Calculated properties

Within LAK, MoPt2-type VNi₂ is found to have a calculated band gap of 0.0 eV.

Measurements on Pd (Fm-3m) find a shear modulus of 43.6 GPa (fcc, 298 K, annealed), a Young's modulus of 117 GPa (fcc), a C11 of 227.1 GPa (single crystal, 300 K), a C12 of 176.04 GPa (single crystal, 300 K) and a C44 of 71.6 GPa (single crystal, 298 K). Pd [Fm-3m] was studied in MEAM (force field), where its VRH shear modulus G equals 49.75 GPa, its isotropic Young's modulus in the Voigt–Reuss–Hill (VRH) scheme equals 137.6 GPa, its stiffness matrix element C11 equals 234.7 GPa, its stiffness matrix element C12 equals 176.8 GPa and its stiffness matrix element C44 equals 71.52 GPa.

Within PBEsol, KCo₂SbAs [I4mm, #107] (-0.75% [001] uniaxial strain) is found to have an atomic volume of 20 Å³/atom.

ordered CdTe₀.₅Se₀.₅ [P4̄m2, #115] ((110) biaxial strain, ε = -3.6%) was studied in r2SCAN, where its unit-cell edge length a equals 4.527 angstrom, its cell length c equals 6.097 angstrom, its crystallographic density Dx equals 5.755 g cm⁻³, its mean distance to the closest neighbouring atom equals 2.698 angstrom, its d_min(Se–first shell) equals 2.666 angstrom and its longest Se bond length in the first coordination shell equals 2.666 angstrom.

Within PBEsol, FeCoPdNi [Pmmm, #47] (+3.6% [001]/[100] shear strain) is found to have a DOS near EF (about ±0.2 eV) of 0.730 states/eV per atom, a spin polarization around the Fermi energy of -61.34 %, a max. atomic spin moment ms of 2.847 Bohr magnetons, an E_strain of 6.420 meV/atom and a stress in shear of 4.926 GPa.

ordered ReS₁.₂₅Se₀.₇₅ [P3m1, #156] was studied in optB88-vdW (remark: doubtful: it includes the strain energy of another functional's geometry), where its formation energy equals -0.3 eV atom⁻¹.

ScZrPd₄ [F4̄3m, #216] was studied in PET-OMat-S (machine-learned potential), where its VRH shear modulus G equals 60.38 GPa, its isotropic Young's modulus in the Voigt–Reuss–Hill (VRH) scheme equals 159.5 GPa, its stiffness matrix element C11 equals 199.8 GPa, its stiffness matrix element C12 equals 122.7 GPa and its stiffness matrix element C44 equals 81.64 GPa.

Bi₄O₄SeTe [C2/m, #12] was studied in PBE, where its formation energy equals -0.9 eV atom⁻¹.

Within PBEsol, HfZr2O6 [P-3m1] is found to have a calculated direct gap Eg,dir of 3.584 eV.

ScInN2 [P4/mmm] was studied in r2SCAN (remark: doubtful), where its reciprocal of the direction-averaged inverse hole effective mass equals 0.537 m_0.

cubic SrNbO₃ ((001) biaxial strain, ε = -2.4%) was studied in PET-OMat-S (machine-learned potential), where its E_strain equals 19.18 meV/atom and its average in-plane normal stress (+ tensile, − compressive) equals -9.833 GPa.

Within GFN1-xTB (tight binding), ordered Si₀.₆₂₅Ge₀.₃₇₅ [P4̄3m, #215] is found to have an empirically estimated Vickers hardness of 6.182 GPa, a vL (polycrystal) of 6.405 km/s, a polycrystalline transverse sound velocity of 3.545 km/s and a Debye temperature (elastic) of 414.5 K.

Li3AlAs2Mo2O14 [P-1] (+2.4% uniaxial strain along [001], other dimensions held) was studied in PBE0@PBE, where its calculated band gap equals 5.4 eV.

Hf₂VC₃ [C2/m, #12] was studied in rSCAN (remark: doubtful: it includes the strain energy of another functional's geometry), where its total energy with respect to the P2/m-ordered phase equals -47.21 meV/atom.

Sr₂Cu₃O₄Br₂ [I4/mmm, #139] (+0.5% [001] uniaxial strain) was studied in PBEsol, where its average lateral strain equals -0.046 %.

A 2D sheet of W₂MoSe₆ was studied in GLLB-SC, where its CBM effective mass equals 0.46 m_0.

Within PBE+D3(BJ), CsCl-type LiAg [Pm3̄m, #221] is found to have a DOS near EF (about ±0.2 eV) of 0.302 states/eV per atom, an average Fermi velocity of 9.937 10⁵ m/s, a VRH shear modulus G of 18.10 GPa, an isotropic Young's modulus in the Voigt–Reuss–Hill (VRH) scheme of 48.97 GPa, a stiffness matrix element C11 of 62.87 GPa and a stiffness matrix element C12 of 51.83 GPa.

Sc₂CaZrO₆ [R3, #146] was studied in HSE06, where its calculated band gap equals 6.1 eV.

In experiments on WSSe (alloy, P63/mmc), the optical gap is 1.77 eV (1 layer, micro-photoluminescence peak). Within GW (G₀W₀@PBE), 2H-WSSe ((0001) biaxial strain, ε = -2%) is found to have a calculated direct gap Eg,dir of 2.347 eV.

A 2D sheet of BiSbSe₂Te was studied in HSE06 (remark: doubtful), where its ionization potential (IP) equals 5.9 eV.

Ti₂Ta₂NbVC₆ [Amm2, #38] (-4.5% [001] uniaxial strain) was studied in PBEsol, where its atomic volume equals 10 Å³/atom.

TiHI [P63/mmc] was studied in r2SCAN, where its DOS near EF (about ±0.2 eV) equals 0.934 states/eV per atom, its spin polarization around the Fermi energy equals 100 % and its max. atomic spin moment ms equals 1.598 Bohr magnetons.

Within r2SCAN, a 2D sheet of MgSnS₂ (uniaxially strained by +1% along a shortest lattice vector) is found to have a mean distance to the closest neighbouring atom of 2.478 angstrom, an out-of-plane distance between the outermost atoms of 4.704 angstrom, a d_min(Mg–first shell) of 2.316 angstrom, a longest Mg bond length in the first coordination shell of 2.318 angstrom and an in-plane transverse strain of -0.655 %.

Within r2SCAN, ordered In₀.₇₅Ga₀.₂₅Te₀.₅Se₀.₅ [C2, #5] (-0.8% [001] uniaxial strain) is found to have a unit-cell edge length a of 10.84 angstrom, a lattice parameter b of 8.589 angstrom, a cell length c of 6.677 angstrom, a crystallographic density Dx of 5.616 g cm⁻³, a mean distance to the closest neighbouring atom of 2.709 angstrom and a d_min(In–first shell) of 2.614 angstrom.